LaBiPb2 (space group P4/mmm); DFT (LDA); Debye temperature derived from elastic moduli: 143.3 K
Ti, (10-10)-oriented film, about 14 Å thick, with Nb for the outermost Ti; DFT-PBEsol; work function Φ: 3.91 eV
IrTe2 (space group C2/m); DFT-r2SCAN; atomic volume: 24.3 Å^3/atom [measured: IrTe2 (C2): volume = 23.77 Å³/atom (100 K, diffraction)]
C7 Ta6 Zr1 (space group R-3m), Ta-site Mo (Mo_Ta) (site 1 of 3), 5.56% Mo; DFT-PBEsol; average DOS within approximately ±0.4 eV of the Fermi level: 0.307 states/eV per atom
w-InN, (10-10) surface plane, 6.1 Å film; HSEsol; electron affinity χ: 4.47 eV [measured: InN (P63mc): electron affinity = 5.7 eV]
In3AlP4 (space group Cm), (010) surface, 8.3 Å film; HSE06@PBE; ionisation energy: 5.79 eV
Pb1 Ti3 (space group P63/mmc), (0001) surface plane, 9.5 Å film; DFT-PBEsol; surface energy γ: 1.57 J m⁻²
SnSi3S4Se4 (space group P1); DFT-PBEsol; enthalpy of formation: -0.47 eV/atom
Ga1 N4 Sc1 Y2 (space group R3m), (11-20) surface plane, 4.9 Å film; DFT-PBEsol; ⟨d_NN⟩: 2.035 Å; film thickness measured between the outermost atomic centers: 3.828 Å; minimum atomic pair distance r_min: 1.785 Å
Cu1 S3 Ta1 (space group Pnma), (001) surface plane, 11.7 Å film; DFT-HSE06; electron affinity χ: 4.96 eV
ordered Sn0.3125Ge0.6875 (space group Pmm2), neutral Ge vacancy (V_Ge) (site 4 of 7), 32-atom cell; DFT-PBE; average DOS within approximately ±0.4 eV of the Fermi level: 0.211 states/eV per atom
Cd8 Mg1 Pd2 Pt2 Zn3 (space group Fmm2); DFT-r2SCAN; average DOS within approximately ±0.4 eV of the Fermi level: 0.339 states/eV per atom
Y2Hf2O7 (space group C2/m), (010) surface, 9.4 Å film; HSE03; calculated smallest direct gap: 4.889 eV
As2 Be1 Sn1 (space group R3m), (11-20) surface plane, 3.9 Å film; PET-OMat-S (machine-learned potential); surface energy γ: 0.49 J m⁻²
FeCoO4 (space group P2/m), sheet, 1 layer; r2SCAN+rVV10 (remark: doubtful: it includes the strain energy of another functional's geometry); enthalpy of formation: -1.15 eV/atom
ordered Sn0.25Si0.25Ge0.5 (space group P3m1); DFT-PBEsol; atomic volume: 24.8 Å^3/atom